DFT results

rhombohedral perovskite lanthanum aluminate, at 12 GPa | PBEsol (remark: doubtful: the differences between the cells may be largely numerical noise or rounding) | frequency of the lowest Γ-point optical mode (negative values denote imaginary frequencies) 27.89 cm-1
Nb2ZrTiN4 (space group P4mm) | PBEsol | ΔH_f -1.5 eV per atom
hexagonal zinc sulfide | PBEsol | incompressibility 79 GPa; vs experimental value: bulk modulus 76.4 GPa (single crystal)
clausthalite (lead selenide) | LDA (remark: without LO-TO splitting) | highest Γ-point phonon frequency 56 cm-1; vs experimental value: zone-centre TO phonon 44 cm⁻¹ (300 K)
hexagonal close-packed yttrium | r2SCAN | Fermi-surface average of v_F 2.855 10⁵ m/s | orientationally averaged unscreened plasma frequency 3.921 eV | Drude plasma frequency for light polarized in the basal plane 3.221 eV | Drude ħω_p (c-axis component) 5.036 eV | orientationally averaged ρλ figure of merit 10.75 10⁻¹⁶ Ω m² | bulk resistivity × MFP, basal plane 16.36 10⁻¹⁶ Ω m²
Al₃AsP₂ (space group I4̄m2, No. 119) | PBEsol | theoretical electronic band gap 1.4 eV
beta-Sn (space group I41/amd), -0.8% biaxial strain in the (001) plane | PBEsol (remark: without LO-TO splitting) | highest Γ-point phonon frequency 138 cm-1; vs experimental value: Sn (β-Sn, I41/amd): highest zone-centre phonon 126.6 cm⁻¹ (Γ5 mode, zero-pressure value of fit to pressure data, Raman spectroscopy)
MgO (space group Fm-3m) | revPBE | theoretical minimum direct band gap 4.316 eV; vs experimental value: band gap 7.7 eV (approximate)
rock-salt CaS (space group Fm-3m), +2.4% uniaxial strain along [001], other dimensions held | WC (remark: doubtful) | average electron effective mass 0.41 mₑ
L21 HfInPd₂ | LDA | electronic DOS in a window of about ±0.2 eV centered on the Fermi energy 0.570 states/eV per atom | Fermi-surface average of v_F 4.632 10⁵ m/s | arithmetic mean of the Voigt and Reuss shear moduli 40.84 GPa | aggregate Young's modulus Y (VRH) 113.9 GPa | elastic stiffness coefficient c11 199.5 GPa | elastic stiffness coefficient c12 169.2 GPa
AuInPd₂ (space group P3m1, No. 156) | PW91 | electronic DOS in a window of about ±0.2 eV centered on the Fermi energy 0.514 states/eV per atom | Fermi-surface average of v_F 5.441 10⁵ m/s
B₂GaN₂P (space group I4̄m2, No. 119), (001) biaxial strain, ε = +2.4% | LDA | hole conductivity effective mass (directional harmonic mean) 0.350 mₑ | strain-induced change in total energy 13.22 meV/atom | avg. in-plane stress (+ = tension) 9.207 GPa